Calculated properties

HfZrGe2O8 (I-4) by MACE-MPA-0+D3(BJ) (machine-learned potential) → E$_{form}$ -2.82 eV/atom
orthorhombic CsPbBr3 (Pnma) by PBE+D3(BJ) → calculated minimum vertical band gap 2.975 eV
SnS$_{2}$ (stannic sulfide) (Fd-3m, #227), (0 0 1) surface plane, d$_{slab}$ = 10.3 Å by DFT-PBEsol → electron affinity 5.13 eV [measured: SnS2 (2H polytype, hexagonal layered, P-3m1): electron affinity 4.16 eV (single crystal, (001) face, 300 K, IPES and XPS secondary electron cut-off)]
In$_{3}$AlAsP$_{2}$Sb (Ima2, #46) by DFT-PBE → mixing energy relative to In$_{3}$AlP$_{3}$Sb and In$_{3}$AlAs$_{3}$Sb in the Amm2 structure 2.677 meV/atom
Sn$_{2}$SSe$_{3}$ (P2$_{1}$/m, #11), 2D slab, thickness 1 layer by r²SCAN+D3(BJ) → directional harmonic mean hole mass ⟨1/m$_{h}$*⟩⁻¹ 0.357 m₀
ZrSnS$_{4}$ (P2/m, #10), 2D slab, thickness 1 layer by rev-vdW-DF2 → electron affinity 6.74 eV
CsGaRe2O6 (P4/mmm) by DFT-PBEsol → cell parameter a 5.918 Å, cell length c 3.773 Å
Ge$_{2}$Sb$_{2}$Se$_{5}$ (P-3m1, #164), 2D slab, 2 layers thick by DFT (LDA) → E$_{vac}$ − E$_{VBM}$ 5.23 eV
monoclinic hafnium(IV) oxide (0 1 0), d$_{slab}$ = 10.4 Å by CHGNet 0.3.0 (machine-learned potential) → surface energy σ 1.84 J/m2
TiMoN2 (P-6m2), (11-20) surface, 7.1 Å film by PET-OMAD-S (machine-learned potential) → surface energy σ 2.30 J/m2
WMoTe$_{4}$ (Pm, #6) by PBE+D3(BJ) → mean interlayer distance 6.693 Å
Al$_{2}$InGaSe$_{4}$, neutral Al vacancy (V$_{Al}$) (next to 1 In and 3 Se) in a sheet, calculated in a cell of 32 atoms by DFT-PBEsol → vacuum work function 5.74 eV
SbGaSe$_{2}$Te (R3m, #160) by DFT (LDA) → DOS within ~0.2 eV of E$_{F}$ 0.177 states/eV per atom
CdGeN2 (P3m1) by PET-OMat-S (machine-learned potential) → K$_{0}$ 113 GPa
W$_{6}$CoIr (Pm-3, #200) by DFT (LDA) → DOS within ~0.4 eV of E$_{F}$ 1.119 states/eV per atom, spin polarization ratio near the Fermi energy -4.49 %, largest local spin magnetic moment μ$_{spin}$ 0.643 μB
Sn2STe (R-3m) by WC → calculated band-gap energy 0.00 eV
Ru2Rh (Cmcm), (001) surface, 8.5 Å film by DFT-r2SCAN → vacuum work function 5.10 eV
ScAl$_{2}$N$_{3}$ (Cmc2$_{1}$, #36) by DFT-PBEsol → E$_{form}$ -1.58 eV/atom
In2Al5GaAs8 (Imm2) by SCAN → directional harmonic mean hole mass ⟨1/m$_{h}$*⟩⁻¹ 0.194 m₀
Pb$_{2}$ZrTiO$_{6}$ (lead zirconate titanate 50/50) (Fm-3m, #225) by DFT-PBE → E$_{form}$ -2.36 eV/atom
YZrCl$_{2}$ (R3m, #160) by optB88-vdW (remark: doubtful: it includes the strain energy of another functional's geometry) → E$_{form}$ -1.54 eV/atom
Ta$_{2}$VB$_{6}$ (R-3m, #166), neutral B self-interstitial (B$_{i}$), calculated in a cell of 36 atoms by r²SCAN+SOC → DOS within ~0.4 eV of E$_{F}$ 0.366 states/eV per atom
Zr$_{3}$CN$_{2}$ (I4/mmm, #139) by PET-OMat-S (machine-learned potential) → cell volume per atom 12.4 A^3/atom
rock-salt lead monoselenide (0 0 1) (Fm-3m, #225), d$_{slab}$ = 9.3 Å by DFT-r2SCAN → E$_{vac}$ − E$_{VBM}$ 4.61 eV